Computed values

Calculations on Al4CuRh (space group No. 123) (P = 2.5 GPa) with PBEsol yield a cell volume per atom of 16 Å^3/atom.
With r2SCAN+D4, we obtain for orthorhombic CaCl2 (space group Pnnm) a cell volume per atom of 28 Å^3/atom. Experiment gives it a volume of 28.09 Å³/atom (diffraction).
Calculations on LiCrSi2O6 (space group C2/c) (spins ferromagnetic) with r2SCAN yield a cell volume per atom of 10 Å^3/atom. In the lab, LiCrSi2O6 (C2/c) shows a volume of 10.15 Å³/atom (335 K, diffraction).
Calculations on B2NSb (space group No. 160) with PBE yield a cell volume per atom of 12 Å^3/atom.
With GFN1-xTB (tight binding), we obtain for AlB3N2P2 (space group No. 8) a cell volume per atom of 10 Å^3/atom.
With PBEsol, we obtain for CaF4Sr (space group No. 166) a cell volume per atom of 15 Å^3/atom.
With PW91, we obtain for tetragonal perovskite BaO3Ti a cell volume per atom of 13 Å^3/atom. Experimentally, it has a volume of 12.81 Å³/atom (298 K, diffraction).
Calculations on N2SiZn (space group No. 160) with CHGNet 0.3.0+D3(BJ) (machine-learned potential) yield a cell volume per atom of 10 Å^3/atom.
With PBE, we obtain for ilmenite O3SnZn a cell volume per atom of 12 Å^3/atom.
Calculations on Re (space group No. 225) with rSCAN yield a cell volume per atom of 15 Å^3/atom. Experimentally, Re (P63/mmc) has a volume of 14.71 Å³/atom (diffraction).
Calculations on S3TeTi2 (space group No. 156) (-2% isotropic strain within the (0001) plane) with PBE+D3(BJ) yield a cell volume per atom of 19 Å^3/atom.
With PBEsol, we obtain for CdHgSe3Zn (space group No. 44) a cell volume per atom of 26 Å^3/atom.
With MACE-MPA-0 (machine-learned potential), we obtain for CoHfPtSi2 (space group No. 119) a cell volume per atom of 15 Å^3/atom.
With optB88-vdW, we obtain for rhombohedral GeTe (P = 1 GPa) a cell volume per atom of 28 Å^3/atom. As measured, GeTe (Fm-3m) at ambient pressure has a volume of 27.16 Å³/atom (diffraction).
With PET-MAD-S 1.6+D3(BJ) (machine-learned potential), we obtain for AgAlCl6K2 (space group No. 225) (+1.6% isotropic strain within the (001) plane) a cell volume per atom of 25 Å^3/atom.
With PBEsol, we obtain for 8H-SZn (-1% isotropic strain within the (10-10) plane) a cell volume per atom of 19 Å^3/atom. Experimentally, unstrained SZn (8-layer polytype, P63mc) has a volume of 19.71 Å³/atom (diffraction).
Calculations on HfS4Zr (space group No. 123) with PBE yield a cell volume per atom of 20 Å^3/atom.
Calculations on TaNbP2 (space group R-3m) with PBEsol yield a cell volume per atom of 16 Å^3/atom.
Calculations on AlB3P4 (space group No. 215) (+1.5% [111] uniaxial strain) with LDA yield a cell volume per atom of 14 Å^3/atom.
Calculations on Ta3SnS6 (space group P63/mcm) (-2% biaxial strain in the (0001) plane) with CHGNet 0.3.0 (machine-learned potential) yield a cell volume per atom of 21 Å^3/atom.
With r2SCAN, we obtain for rock-salt OSr (P = 2 GPa) a cell volume per atom of 17 Å^3/atom. In experiments on OSr (Fm-3m) at ambient pressure, the volume is 17.01 Å³/atom (diffraction).
With PBE+D3(BJ), we obtain for S3TeW2 (space group No. 156) (ordered P3m1 structure with 20% unlike-atom pairs) a cell volume per atom of 19 Å^3/atom.
Calculations on CsLiMoO4 (space group F-43m) with SevenNet-l3i5 (machine-learned potential) yield a cell volume per atom of 23 Å^3/atom.
With LDA, we obtain for MgO2Sn (space group No. 74) (+0.5% [010] uniaxial strain) a cell volume per atom of 16 Å^3/atom.
With MACE-MPA-0 (machine-learned potential), we obtain for H4HfV2 (space group No. 88) (-1% isotropic strain within the (100) plane) a cell volume per atom of 8 Å^3/atom.
Calculations on GeSi2 (space group No. 119) (+0.5% isotropic strain within the (001) plane) with MACE-MPA-0 (machine-learned potential) yield a cell volume per atom of 21 Å^3/atom.
Calculations on Au2Sr (space group No. 191) (-1.5% isotropic strain within the (0001) plane) with r2SCAN yield a cell volume per atom of 25 Å^3/atom. As measured, unstrained Au2Sr (Imma) has a volume of 24.15 Å³/atom (diffraction).
Calculations on AlAuSe2 (space group No. 31) (-1.2% [100] uniaxial strain) with PET-OMat-S+D3(BJ) (machine-learned potential) yield a cell volume per atom of 23 Å^3/atom.
Calculations on CsCl-type CuZr (-1% [110] uniaxial strain) with PBEsol yield a cell volume per atom of 17 Å^3/atom.
With PBE+D3(BJ), we obtain for Br3I3Sn2 (space group No. 6) a cell volume per atom of 37 Å^3/atom.
Calculations on PbSeSnTe (space group No. 123) with PET-OMat-S (machine-learned potential) yield a cell volume per atom of 32 Å^3/atom.
With PET-MAD-S 1.6 (machine-learned potential), we obtain for MgO2Zn (space group No. 6) a cell volume per atom of 12 Å^3/atom.